CoNbSi (P-62m) / DFT-r2SCAN / cell volume per atom: 13.2 Å^3/atom
Al₅V₂ (P4/mbm) / DFT-PBEsol / cell volume per atom: 15.4 Å^3/atom
SnZrBa₂O₆ (P4/mmm), at 8 GPa, started as P4/mmm / MACE-MPA-0 (machine-learned potential) / cell volume per atom: 14.3 Å^3/atom
Ti₂PbBaO₆ (P4/mmm) / AM05 / cell volume per atom: 12.4 Å^3/atom
BiSb₃Te₆ (Cm) / PBE+D3 / cell volume per atom: 33.4 Å^3/atom
AlSc₅N₆ (C2/m) / DFT-r2SCAN / cell volume per atom: 11.0 Å^3/atom
Pt₄YSrC₄ (F222) / revPBE / cell volume per atom: 14.8 Å^3/atom
hcp iridium (P6₃/mmc), -1% biaxial strain in the (0001) plane / SevenNet-0 (machine-learned potential) / cell volume per atom: 14.5 Å^3/atom [measured: unstrained Ir (Fm-3m): volume 14.15 Å³/atom (diffraction)]
ScRu2 (P63/mmc) / SCAN / cell volume per atom: 16.0 Å^3/atom
NaN3 (C2/m), at 3 GPa / rev-vdW-DF2 / cell volume per atom: 12.7 Å^3/atom
Nb₄HfC₂N₃ (R3m), +1.6% biaxial strain in the (0001) plane / PET-OMat-S (machine-learned potential) / cell volume per atom: 11.6 Å^3/atom
HfSi₂O₆ (C222), at 4 GPa / DFT-PBE / cell volume per atom: 16.8 Å^3/atom
Hf₂ScKO₆ (Amm2), at 10 GPa / DFT-r2SCAN / cell volume per atom: 12.9 Å^3/atom
ZnCdSSe (Pmm2) / DFT-PBE / cell volume per atom: 24.6 Å^3/atom
Nb3Sn (Pm-3m), at 1.5 GPa / DFT-r2SCAN / cell volume per atom: 18.5 Å^3/atom [measured: Nb3Sn (Pm-3n) at ambient pressure: volume 18.64 Å³/atom (diffraction)]
HfRbCsI₆ (F-43m) / MACE-MPA-0 (machine-learned potential) / cell volume per atom: 47.3 Å^3/atom